Simulation summary

Q: What does GGA-PBE give for Au3CuI4 (gold copper iodide) [R-3m]?
A: The calculated density is 9.067 g cm⁻³, the mean nearest-neighbour (NN) spacing is 2.948 angstrom, the a-axis lattice constant is 4.202 angstrom, the unit-cell edge length c is 41.75 angstrom and the average Au-site bond length (6 nearest neighbors) is 3.020 angstrom.

Q: What does r²SCAN give for O16Si3Sn9 [C222] (+3% (001) biaxial strain, out-of-plane dimension fixed) (remark: doubtful)?
A: The conduction-band effective mass is 0.58 m_e.

Q: What does GGA-PBEsol give for O5PbTe2 [P2_1/c] (remark: doubtful)?
A: The conduction-band effective mass is 0.84 m_e.

Q: What does GGA-PBE give for tetragonal zirconium(IV) oxide?
A: The lowest zone-centre optic mode frequency (negative when imaginary) is 87.01 cm^-1.

Q: What does GGA-PBEsol give for zinc-blende iron mononitride (at a pressure of 6 GPa) (remark: doubtful)?
A: The average DOS within approximately ±0.2 eV of the Fermi level is 0.668 states/eV per atom and the Fermi-surface average of vF is 3.609 10⁵ m/s.

Q: What does MACE-MPA-0 (machine-learned potential) give for PtNiCu2Al4 [Pmmm] (+2% biaxial strain in the (001) plane) (remark: doubtful: it relaxed to a cell whose proportions differ from the given one's by over 8%)?
A: The V/N is 13.5 Å³ per atom.

Task: estimate the GFN1-xTB (tight binding) result for InGa2P2As [I-4m2] (remark: without LO-TO splitting).
Answer: top zone-centre optical mode 337 cm^-1

Q: What does r²SCAN give for YGaO3 (yttrium gallium oxide) [R-3c] (at the lattice parameters of YAlO3)?
A: The calculated VBM–CBM gap is 5.67 eV.

Q: What does CHGNet 0.3.0 (machine-learned potential) give for the Ni-Pd compound NiPd [P-3m1] (-1.5% strain along the [11-20] axis, no transverse cell relaxation)?
A: The E_strain is 2.822 meV/atom and the uniaxial stress (tension positive) is -4.554 GPa.

Task: estimate the r²SCAN result for Ti3Ta2Nb3C4 (titanium tantalum niobium carbide) [P3m1] (biaxial ε∥ = +3.6%, (0001) plane).
Answer: a-axis lattice constant 3.205 angstrom, unit-cell edge length c 19.44 angstrom, calculated density 7.992 g cm⁻³, mean nearest-neighbour (NN) spacing 2.200 angstrom, min. Ta–1NN distance 2.199 angstrom and longest Ta–neighbour distance in the first coordination sphere 2.211 angstrom

Task: estimate the PET-OMat-S (machine-learned potential) result for the In-Au-Ni-Sn compound InAuNiSn [P3m1].
Answer: ΔHf -0.21 eV atom⁻¹

Task: estimate the rev-vdW-DF2 result for BaO [P4/nmm].
Answer: V/N 21.3 Å³ per atom

Q: What does GGA-PBEsol give for BiInGa2O6 [P-3m1]?
A: The conduction-band effective mass is 0.24 m_e.

Task: estimate the CHGNet 0.3.0 (machine-learned potential) result for Ni2Ge [P63/mmc] (at 6 GPa).
Answer: V/N 11.4 Å³ per atom

Task: estimate the GGA-PBEsol result for PtAl4 [Ccce] (on the lattice of CoAl4).
Answer: mean nearest-neighbour (NN) spacing 2.470 angstrom and average Pt-site bond length (8 nearest neighbors) 2.502 angstrom

Q: What does GGA-PBE give for w-aluminium nitride (biaxial ε∥ = -1.5%, (11-20) plane)?
A: The lowest zone-centre optic mode frequency (negative when imaginary) is 236.6 cm^-1, the average ε∞ is 4.505 and the n_avg (long-wavelength limit, mean over directions) is 2.123.
Experiment gives unstrained AlN (P63mc) an electronic permittivity of 4.6 and a refractive index of 2.11 (at 1550 nm, 300 K).

Task: estimate the GGA-PBE result for Se (elemental selenium) [P3_121] (remark: doubtful: it relaxed to a cell whose proportions differ from the given one's by over 8%).
Answer: V/N 29.5 Å³ per atom
Experiment gives Se (P3121) a volume of 27.26 Å³/atom (diffraction).

Task: estimate the r²SCAN result for GeO4Sn [P321] (at a pressure of 2 GPa).
Answer: hole effective mass mh* harmonically averaged over directions 1.140 m_e

Q: What does LDA give for Co6HfZr2Si6 (cobalt hafnium zirconium silicide) [C2/m]?
A: The V/N is 12.8 Å³ per atom.

Q: What does GGA-PBEsol give for BPO4 (boron orthophosphate) [P1]?
A: The conduction-band effective mass is 0.81 m_e.

Task: estimate the rev-vdW-DF2 result for HfSe3TeZr [P3m1] (biaxial ε∥ = -0.5%, (0001) plane).
Answer: V/N 26.1 Å³ per atom

Task: estimate the GGA-PBE result for a sheet of MnS3Si.
Answer: DOS at EF 0.413 states/eV per atom, spin polarization P close to the Fermi level -43.45 % and largest local spin magnetic moment μ_spin 2.423 Bohr magnetons

Task: estimate the GGA-PBE result for fcc nickel (face-centered cubic starting structure).
Answer: bulk elastic modulus 196 GPa
In the lab, Ni (Fm-3m) shows a bulk modulus of 186 GPa.

Q: What does MACE-MPA-0 (machine-learned potential) give for La2PbTiO6 (lanthanum lead titanium oxide) [I4/m]?
A: The ΔHf is -2.83 eV atom⁻¹.

Q: What does GGA-PBEsol give for HgZn3Se4 [P3m1]?
A: The lowest zone-centre optic mode frequency (negative when imaginary) is 23.88 cm^-1.

Q: What does LDA give for Sn5Ge7Si4 [P3m1]?
A: The calculated VBM–CBM gap is 0.00 eV.

Q: What does PBE+U give for GeKO4V [Pna2_1]?
A: The net spin moment is 0.29 μB/atom.

Task: estimate the PBE+D3(BJ) result for a sheet of GaAlTe2 (+0.8% biaxial strain in its plane) (remark: doubtful).
Answer: CBM depth below vacuum 3.57 eV

Q: What does GFN1-xTB (tight binding) give for TiO2 (titanium(IV) oxide) [P3_121] (biaxial ε∥ = +2.4%, (0001) plane)?
A: The calculated smallest direct gap is 3.168 eV.
Measurements on unstrained TiO2 (anatase, I41/amd) find a smallest direct gap of 3.5 eV.

Task: estimate the LDA result for GeSi [P3m1] (sheared by +0.75% between the [1-100] and [0001] axes).
Answer: E_strain 0.175 meV/atom and shearing stress 0.362 GPa

Q: What does PBE0@PBE give for SSe3W2 [Pmn2_1] (biaxial ε∥ = -1.5%, (001) plane)?
A: The calculated VBM–CBM gap is 1.97 eV.

Q: What does LDA give for RbCd4P3 (rubidium cadmium phosphide) [R-3m]?
A: The ΔHf is -0.18 eV atom⁻¹.